| compound | space group | case | theory | remark | result | lab value |
|---|---|---|---|---|---|---|
| Ti3ReS5Se3 | P3m1, #156 | at the lattice parameters of Mo3ReS5Se3 | PBE+D3(BJ) | - | electronic density of states near the Fermi level (within about 0.4 eV) 0.544 states/eV per atom; spin polarisation of the electronic states near the Fermi level 8.02 %; maximum spin magnetic moment on a single atom 0.326 μ_B | - |
| TaNb2CN2 | Imm2, #44 | - | r²SCAN | - | a 3.119 Å; b-axis lattice constant 4.388 Å; unit-cell parameter c 9.631 Å; ρ_calc 10.25 g/cm^3; mean NN distance 2.166 Å; shortest C–neighbor distance in the first coordination shell 2.122 Å | - |
| AgCuCoIn | F-43m | at 10 GPa | PBE | - | magnetization M 0.1 Bohr magnetons per atom | - |
| GaAlP2 | P-4m2, #115 | +1% (001) biaxial strain | revPBE | doubtful | electron effective mass 0.29 m_0 | - |
| β-CuCl | - | - | r2SCAN+D4 | - | calculated min. direct gap 1.054 eV | CuCl (F-43m): band gap 3.4 eV (0 K) |
| Sr3HfSnO7 | I4mm, #107 | +2.25% (001) biaxial strain | PBEsol | - | volume 15 Å^3/atom | - |
| Cu2O | Pn-3m | -1.2% biaxial strain in the (001) plane | r²SCAN | - | volume 13 Å^3/atom | unstrained Cu2O (Pn-3m): volume 12.96 Å³/atom (diffraction) |
| Co3NiFe8 | Pm-3m, #221 | - | PET-OMat-S (machine-learned potential) | - | volume 14 Å^3/atom | - |
| Ba3Mg2Hf3As10 | Amm2, #38 | at the lattice parameters of Ba3Mg2Hf3Sb10 | AM05 | - | electronic density of states near the Fermi level (within about 0.4 eV) 0.389 states/eV per atom | - |
| Pt2SSe3 | - | two-dimensional crystal, +1% equibiaxial in-plane strain | PBEsol | doubtful | valence band maximum below the vacuum level 5.6 eV | - |
| body-centered cubic Ni | - | - | PET-OMat-S (machine-learned potential) | - | volume 11 Å^3/atom | Ni (Fm-3m): volume 10.94 Å³/atom (diffraction) |
| Bi2RuFeO6 | R3 | - | MACE-MPA-0 (machine-learned potential) | - | volume 13 Å^3/atom | - |
| TaNb3 | Pm-3n, #223 | - | TPSS | - | E_f 0.1 eV atom⁻¹ | - |
| Au2TaNbS6 | Pmc21, #26 | - | LDA | doubtful: it includes the strain energy of another functional's geometry | E_f -0.7 eV atom⁻¹ | - |
| Ta2Nb4O15 | Cm | - | PBEsol | - | volume 13 Å^3/atom | - |
| CdHgTe2 | R3m, #160 | - | LAK | - | volume 38 Å^3/atom | - |
| CsGaCuAs2 | P-4m2 | - | LDA | - | ρ_calc 5.314 g/cm^3; mean NN distance 2.658 Å; a 3.872 Å; unit-cell parameter c 8.671 Å; average Cs-site bond length (4 nearest neighbors) 3.402 Å | - |
| SnWO5 | Cc, #9 | under 4 GPa pressure | MS2 | doubtful | mh* (harmonic average over directions) 7.239 m_0 | - |
| SbNbBi2I2 | P-6m2, #187 | - | PBE+D3(BJ) | - | E_f 0.0 eV atom⁻¹ | - |
| CuMn4AlSe8 | F-43m, #216 | - | PET-OMat-S (machine-learned potential) | - | bulk modulus B0 66 GPa | - |
| CoCuSn2 | P-3m1 | - | optB86b-vdW | - | electronic density of states near the Fermi level (within about 0.2 eV) 0.648 states/eV per atom; Fermi velocity averaged over the Fermi surface 5.408 10⁵ m/s | - |
| ScZr3Si4 | Imm2, #44 | +1% (001) biaxial strain | PBE | - | a 3.839 Å; b-axis lattice constant 7.576 Å; unit-cell parameter c 9.916 Å; ρ_calc 4.962 g/cm^3; mean NN distance 2.610 Å; shortest Sc–neighbor distance in the first coordination shell 2.737 Å | - |
| Si2CSn | Pmm2 | - | PET-OMAD-S (machine-learned potential) | - | volume 17 Å^3/atom | - |
| face-centered cubic Ru | - | - | LDA | - | ρ_calc 12.73 g/cm^3; mean NN distance 2.651 Å; a 3.750 Å; average Ru-site bond length (12 nearest neighbors) 2.651 Å | Ru (hexagonal close packed, P63/mmc): density 12.2 g/cm³ |
| NbSiC2 | P63mc, #186 | - | r²SCAN | - | electronic density of states near the Fermi level (within about 0.2 eV) 0.384 states/eV per atom | - |
| ZnLa4HgSe8 | I-4, #82 | -1% (001) biaxial strain | PET-OMat-S (machine-learned potential) | - | strain energy Es 1.068 meV/atom; direction-averaged in-plane stress σip (positive for tension) -0.586 GPa | - |
| PdAu | R-3m, #166 | +0.75% (10-10) biaxial strain | PBEsol | - | volume 16 Å^3/atom | - |
| W3MoS6Se2 | Imm2 | +2% biaxial strain in the (010) plane | B3LYP | - | calculated Eg 1.4 eV | - |
| hexagonal close-packed Cd | - | -1% (0001) biaxial strain | PBE | doubtful | electronic density of states near the Fermi level (within about 0.2 eV) 0.252 states/eV per atom | - |
| Eu5Al5Sn | P-6m2 | - | PBE+U | - | E_f -0.4 eV atom⁻¹ | - |
| Li4SiGeO6 | Cm, #8 | uniaxial strain ∥ [001]: +2.4%, transverse dimensions constant | GLLB-SC | - | calculated Eg 7.3 eV | - |
| ScInN2 | Cmmm, #65 | - | PBEsol | - | electron effective mass 0.17 m_0 | - |